Crystal & Symmetry & Case & measured & Functional & Remark & Result \\
\hline
sodalite-type Al6Ca4O13 & - & Pb incorporated on the Al sublattice, 1 in 12 & - & HSE & - & a-axis length 8.843 Å; mean dopant–neighbour distance over the 4 closest atoms 2.173 Å; change in average atomic volume 1.511 % \\
Y2SbTe & P4/mmm & - & - & r²SCAN & - & a-axis length 4.376 Å; unit-cell parameter c 6.171 Å; ρ 6.003 g/cm^3; ⟨dNN⟩ 3.086 Å; shortest interatomic distance d_min 3.086 Å \\
infinite-layer CuBaO2 & - & Se incorporated on the O sublattice, 1 in 16 & - & r²SCAN & - & a-axis length 4.043 Å; unit-cell parameter c 3.879 Å; mean dopant–neighbour distance over the 2 closest atoms 2.227 Å; change in average atomic volume 5.193 % \\
φ-In2Ag & - & Cd incorporated on the Ag sublattice, 12.5% Cd & - & r²SCAN & doubtful: the k-mesh, or the interpolation on it, may be too coarse & a-axis length 6.974 Å; unit-cell parameter c 5.605 Å \\
monoclinic Ga2In3AsSb4 & C2 & Si incorporated on the Ga sublattice (site 2 of 2), 1 in 6 & - & r²SCAN & - & a-axis length 6.312 Å; b-axis lattice constant 31.53 Å; unit-cell parameter c 4.447 Å; mean dopant–neighbour distance over the 4 closest atoms 2.650 Å; change in average atomic volume 0.407 % \\
rhombohedral ZnLa3N & R-3c & - & - & r²SCAN & - & a-axis length 7.129 Å; unit-cell parameter c 17.62 Å \\
Zr4S7Se & - & P incorporated on the S sublattice (site 3 of 3) in a sheet, 1 in 21 & - & r²SCAN & - & a-axis length 7.395 Å; vertical distance between the top and bottom atoms 3.146 Å; mean dopant–neighbour distance over the 3 closest atoms 2.553 Å; areal strain based on area per atom -0.502 % \\
Y6GaSb2 & P31m & - & - & r²SCAN & - & a-axis length 8.229 Å; unit-cell parameter c 4.304 Å \\
cubic GaCo2Ge & Fm-3m & - & - & r²SCAN & - & a-axis length 5.734 Å \\
orthorhombic Ta10Ge5Si & F222 & W incorporated on the Ta sublattice (4-fold site), 1 in 20 & - & r²SCAN & - & a-axis length 9.310 Å; b-axis lattice constant 9.316 Å; unit-cell parameter c 12.05 Å; mean dopant–neighbour distance over the 4 closest atoms 2.540 Å; change in average atomic volume -0.404 % \\
orthorhombic CuGe3As4 & Pmn21 & - & - & r²SCAN & doubtful: the k-mesh, or the interpolation on it, may be too coarse & a-axis length 8.407 Å; b-axis lattice constant 6.645 Å; unit-cell parameter c 6.438 Å \\
trigonal NbTaC & P3m1 & - & - & r²SCAN & - & a-axis length 3.123 Å; unit-cell parameter c 4.964 Å \\
MgSn3O4 & I4mm & - & - & rev-vdW-DF2 & - & a-axis length 3.860 Å; unit-cell parameter c 18.94 Å; ρ 5.231 g/cm^3; ⟨dNN⟩ 2.144 Å; average layer spacing d_avg 9.471 Å \\
monoclinic Sn2TaHf2Se10 & C2/m & - & - & r²SCAN+D3(BJ) & - & a-axis length 14.06 Å; b-axis lattice constant 3.720 Å; unit-cell parameter c 14.66 Å; ρ 6.791 g/cm^3; ⟨dNN⟩ 2.635 Å; conventional unit-cell parameter β 93.53 deg \\
RbYbO2 & R-3m & - & a = 3.41, c = 19.24 Å (diffraction) & r²SCAN & - & a-axis length 3.426 Å; unit-cell parameter c 19.42 Å \\
auricupride (Cu3Au) & - & - & a = 3.76 Å (Cu3Au type (L1_2)) & r²SCAN & - & a-axis length 3.734 Å; ρ 12.36 g/cm^3; ⟨dNN⟩ 2.641 Å; mean nearest-neighbour (NN) distance of copper for a coordination number of 12 2.641 Å \\
tetragonal Mo3VTa2 & P4/mmm & - & - & r²SCAN & - & a-axis length 3.171 Å; unit-cell parameter c 9.482 Å; ρ 12.20 g/cm^3; ⟨dNN⟩ 2.729 Å; shortest interatomic distance d_min 2.694 Å \\
gamma′-Ni3Al & Pm-3m & Ge substituting for Al, 11.1% Ge & - & GGA-PBEsol & - & a-axis length 3.520 Å; mean dopant–neighbour distance over the 12 closest atoms 2.484 Å; change in average atomic volume 0.058 % \\
CoNiCu2 & P2/m & Zn substituting for Cu (next to 2 Co, 6 Cu and 4 Ni), 25% Zn & - & GGA-PBEsol & - & a-axis length 4.333 Å; b-axis lattice constant 2.463 Å; unit-cell parameter c 4.375 Å; mean dopant–neighbour distance over the 12 closest atoms 2.494 Å; change in average atomic volume 1.373 % \\
orthorhombic In4PAsSb2 & Amm2 & - & - & r²SCAN & - & a-axis length 4.441 Å; b-axis lattice constant 8.883 Å; unit-cell parameter c 12.59 Å; ρ 5.409 g/cm^3; ⟨dNN⟩ 2.672 Å; mean nearest-neighbour (NN) distance of antimony for a coordination number of 4 2.800 Å \\
hexagonal Mg3N2 & P63/mmc & - & Mg3N2 (Ia-3): density = 2.712 g/cm³ (298 K) & HSE & - & a-axis length 3.454 Å; unit-cell parameter c 12.06 Å; ρ 2.689 g/cm^3; ⟨dNN⟩ 2.064 Å; shortest interatomic distance d_min 1.994 Å \\
HfZrVS6 & Cm & - & - & r²SCAN+D3(BJ) & - & a-axis length 13.08 Å; b-axis lattice constant 3.590 Å; unit-cell parameter c 8.399 Å; ρ 4.487 g/cm^3; ⟨dNN⟩ 2.439 Å; conventional unit-cell parameter β 105.7 deg \\
monoclinic Al2In2ScN5 & Cm & - & - & r²SCAN & - & a-axis length 10.28 Å; b-axis lattice constant 3.128 Å; unit-cell parameter c 7.681 Å \\
orthorhombic AlMoSr4O8 & Cmmm & - & - & r²SCAN & - & a-axis length 5.406 Å; b-axis lattice constant 12.65 Å; unit-cell parameter c 5.460 Å \\